{"compound": "ordered Mg₀.₂₅Zn₀.₂₅Cd₀.₅O", "space_group": "No. 38", "method": "MACE-MPA-0 (machine-learned potential)", "cell volume per atom [A^3/atom]": 15.3}
{"compound": "ordered GaSe₀.₈₇₅S₀.₁₂₅", "space_group": "No. 156", "system": "neutral selenium vacancy (site 4 of 7), 48-atom supercell, referenced to the pure elements", "method": "PBE+D4", "remark": "doubtful: it includes the strain energy of another functional's geometry", "E_f [eV]": 2.85}
{"compound": "Mg₃SSe₂", "space_group": "No. 156", "method": "PBE", "lattice parameter a [Å]": 4.164, "unit-cell parameter c [Å]": 10.21}
{"compound": "Ba2SrSn3O9", "space_group": "P-3m1", "system": "Cl substituting for O (4-fold site), 1 in 18", "method": "r2SCAN", "energy of substitution [eV]": 3.35}
{"compound": "W₂MoSi₆", "space_group": "No. 21", "method": "PET-MAD-S 1.6 (machine-learned potential)", "cell volume per atom [A^3/atom]": 13.3}
{"compound": "SnGeSb₂Te₅", "space_group": "No. 8", "method": "MS2", "remark": "doubtful: it includes the strain energy of another functional's geometry", "E_f [eV/atom]": -0.09}
{"compound": "TiVGe₂Si₂", "space_group": "No. 22", "system": "(110) surface, film thickness 10.3 Å", "method": "PBEsol", "γ_surf [J/m2]": 2.23}
{"compound": "MnNbAs₂", "space_group": "No. 164", "system": "(112̄0) surface, film thickness 3.4 Å", "method": "PBEsol", "vacuum work function [eV]": 5.00}
{"compound": "Al₂NP", "space_group": "No. 156", "system": "(112̄0) surface, film thickness 3.5 Å", "method": "LDA", "computed Eg [eV]": 2.64}
{"compound": "ordered NiGe₀.₅Si₀.₅", "space_group": "No. 31", "method": "RPBE", "density of states N(E) averaged over approximately EF ± 0.2 eV [states/eV per atom]": 0.317}
{"compound": "ScAu2InO4", "space_group": "P-3m1", "system": "neutral O vacancy (next to 1 Au and 3 Sc), 32-atom cell", "method": "optB86b-vdW", "computed widest band gap in the vicinity of the Fermi level [eV]": 0.547, "computed gap between the highest occupied and lowest unoccupied levels [eV]": 0.547}
{"compound": "Sr₂ZnN₂", "space_group": "No. 139", "system": "aluminum dopant on a zinc site, 1-in-5 replacement", "method": "MACE-MPA-0 (machine-learned potential)", "energy of substitution [eV]": -0.71}
{"compound": "Al₂S₃", "space_group": "No. 167", "system": "(0001) surface, film thickness 10.9 Å", "method": "PET-OMat-S (machine-learned potential)", "γ_surf [J/m2]": 0.10}
{"compound": "ordered GaTeCl₀.₅I₀.₅", "space_group": "No. 10", "method": "PBE+D3(BJ)", "average interlayer distance d [Å]": 7.614}
{"compound": "SrH₂", "space_group": "No. 225", "method": "r2SCAN+D4", "maximum phonon frequency at Γ (simulation cell) [cm-1]": 1048}
{"compound": "CoZnO₃", "space_group": "No. 148", "system": "neutral interstitial oxygen, 40-atom host supercell", "method": "SCAN", "M_tot per cell [μ_B]": 8, "maximum local spin moment [μ_B]": 0.660}
{"compound": "Sb₂SeTe₂", "space_group": "No. 160", "system": "two-dimensional crystal, 1 layer thick", "method": "HSEsol", "computed Eg [eV]": 1.12, "observed": "bulk Sb2SeTe2 (alloy, R-3m): band gap 0.38 eV (4.2 K, infrared transmission)"}
{"compound": "ordered Cs₀.₅K₀.₅HF₂", "space_group": "No. 97", "system": "(100) surface, film thickness 8.9 Å", "method": "HSE06@PBE", "remark": "doubtful: the cells may differ in a second way, such as a distortion that only some of them made, so their differences needn't come from the stated change", "computed Eg [eV]": 8.37}
{"compound": "Td-WTe₂", "method": "PBE+D3(BJ)", "cell volume per atom [A^3/atom]": 24.7}
{"compound": "Re₃Co", "system": "film, in (101̄0) orientation,, ≈9 Å thick, Re → W substitution at the outermost Re sites", "method": "r2SCAN", "density of states N(E) averaged over approximately EF ± 0.2 eV [states/eV per atom]": 1.122}
{"compound": "Li4SO3", "space_group": "P3m1", "method": "PBEsol", "ρ [g/cm3]": 2.269, "mean NN distance [Å]": 1.899, "lattice parameter a [Å]": 3.374, "unit-cell parameter c [Å]": 8.007, "average nearest-neighbor distance for oxygen atoms [Å]": 1.618, "average nearest-neighbor distance for sulfur atoms [Å]": 1.770}
{"compound": "TaVO₅", "space_group": "No. 10", "method": "PBE", "computed Eg [eV]": 1.04}
{"compound": "SnSe₂", "system": "bismuth dopant on a tin site in a sheet, 25% Bi substitution", "method": "PBE", "remark": "doubtful", "M_tot per cell [μ_B]": 0.089, "maximum local spin moment [μ_B]": 0.008}
{"compound": "ordered Hg₀.₂₅Zn₀.₇₅S₀.₇₅Se₀.₂₅", "space_group": "No. 156", "method": "LDA", "computed gap between the highest occupied and lowest unoccupied levels [eV]": 0.000}